Simulation summary

Within DFT (PBEsol), Ta5Sb (space group P2/m) (remark: without LO-TO splitting) is found to have a highest optical phonon frequency at Γ of 209 1/cm.
Within DFT (PBEsol), In<sub>2</sub>Ge<sub>2</sub>O<sub>7</sub> (space group No. 96) (on the lattice of Y2Ge2O7) (remark: without LO-TO splitting) is found to have a highest optical phonon frequency at Γ of 826 1/cm.
Within DFT (PBEsol), LaAuPb (space group P63mc) (remark: without LO-TO splitting) is found to have a highest optical phonon frequency at Γ of 137 1/cm.
MnCo<sub>2</sub>Ni (space group No. 123) was studied in DFT (PBEsol) (remark: not the ground state; doubtful; without LO-TO splitting), where its highest optical phonon frequency at Γ equals 293 1/cm.
Sr<sub>2</sub>TaZrO<sub>6</sub> (space group No. 148) was studied in DFT (PBEsol) (remark: without LO-TO splitting), where its highest optical phonon frequency at Γ equals 777 1/cm.
CoNi<sub>3</sub>Se<sub>4</sub> (space group No. 215) was studied in DFT (PBEsol) (remark: without LO-TO splitting), where its highest optical phonon frequency at Γ equals 289 1/cm.
Within PET-OMat-S (machine-learned potential), HfMnPtRh (space group No. 216) (remark: without LO-TO splitting) is found to have a highest optical phonon frequency at Γ of 180 1/cm.
ordered Mg<sub>0.5</sub>Zn<sub>0.5</sub>Se<sub>0.5</sub>Te<sub>0.5</sub> (space group No. 160) was studied in DFT (PBEsol) (remark: without LO-TO splitting), where its highest optical phonon frequency at Γ equals 307 1/cm.
Within r2SCAN meta-GGA, 4H-SiC (space group P63mc) (started as P63mc) (remark: without LO-TO splitting) is found to have a highest optical phonon frequency at Γ of 929 1/cm. Measurements on SiC (3C (zinc blende), F-43m) find a highest zone-centre phonon of 797.5 cm⁻¹ (292 K, FTIR reflectance).
FeCo<sub>3</sub>Ni<sub>3</sub> (space group No. 107) was studied in PET-OMat-S (machine-learned potential) (remark: without LO-TO splitting), where its highest optical phonon frequency at Γ equals 282 1/cm.
RuNb3CrN5 (space group Imm2) was studied in SevenNet-l3i5 (machine-learned potential) (remark: without LO-TO splitting), where its highest optical phonon frequency at Γ equals 533 1/cm.
Within MACE-MPA-0 (machine-learned potential), HfTa<sub>4</sub>MoSi<sub>4</sub> (space group No. 83) (remark: without LO-TO splitting) is found to have a highest optical phonon frequency at Γ of 406 1/cm.
Sr<sub>2</sub>AgBi (space group No. 225) was studied in N12 (remark: without LO-TO splitting), where its highest optical phonon frequency at Γ equals 118 1/cm.
C<sub>28</sub>H<sub>16</sub>S<sub>2</sub> (space group No. 14) (at 4.5 GPa) was studied in r2SCAN+D3(BJ) (remark: without LO-TO splitting), where its highest optical phonon frequency at Γ equals 3317 1/cm.
Within HSE06 hybrid DFT, TiTaMoCo (space group No. 216) (remark: without LO-TO splitting) is found to have a highest optical phonon frequency at Γ of 268 1/cm.
Within PET-OMat-S (machine-learned potential), TaNbAs2 (space group Imm2) (+1.2% biaxial strain in the (001) plane) (remark: without LO-TO splitting) is found to have a highest optical phonon frequency at Γ of 263 1/cm.
Within SevenNet-l3i5 (machine-learned potential), CdZn5Se4Te2 (space group P31m) (remark: without LO-TO splitting) is found to have a highest optical phonon frequency at Γ of 199 1/cm.
ordered Cd<sub>0.6</sub>Mg<sub>0.4</sub>Se<sub>0.8</sub>Te<sub>0.2</sub> (space group No. 44) was studied in SevenNet-l3i5+D3(BJ) (machine-learned potential) (remark: without LO-TO splitting), where its highest optical phonon frequency at Γ equals 289 1/cm.
Within DFT (PBEsol), CaRh3Ge2 (space group P6/mmm) (remark: without LO-TO splitting) is found to have a highest optical phonon frequency at Γ of 292 1/cm.
cubic ScN (-0.5% biaxial strain in the (001) plane) was studied in r2SCAN meta-GGA (remark: without LO-TO splitting), where its highest optical phonon frequency at Γ equals 320 1/cm. As measured, ScN (Fm-3m) has a highest zone-centre phonon of 340.7 cm⁻¹ (film, spectroscopic ellipsometry).
Within PET-OMat-S+D3(BJ) (machine-learned potential), HgF (space group No. 139) (at 1.5 GPa) (remark: without LO-TO splitting) is found to have a highest optical phonon frequency at Γ of 321 1/cm.
Within PET-MAD-S 1.6 (machine-learned potential), TiGa<sub>2</sub>F<sub>8</sub> (space group No. 12) (remark: without LO-TO splitting) is found to have a highest optical phonon frequency at Γ of 615 1/cm.
Within EAM (force field), CoPt<sub>2</sub>Pd<sub>3</sub> (space group No. 155) (remark: without LO-TO splitting) is found to have a highest optical phonon frequency at Γ of 219 1/cm.
ordered LiIn<sub>0.5</sub>Ga<sub>0.5</sub>Se<sub>2</sub> (space group No. 121) was studied in DFT (PBEsol) (remark: without LO-TO splitting), where its highest optical phonon frequency at Γ equals 409 1/cm.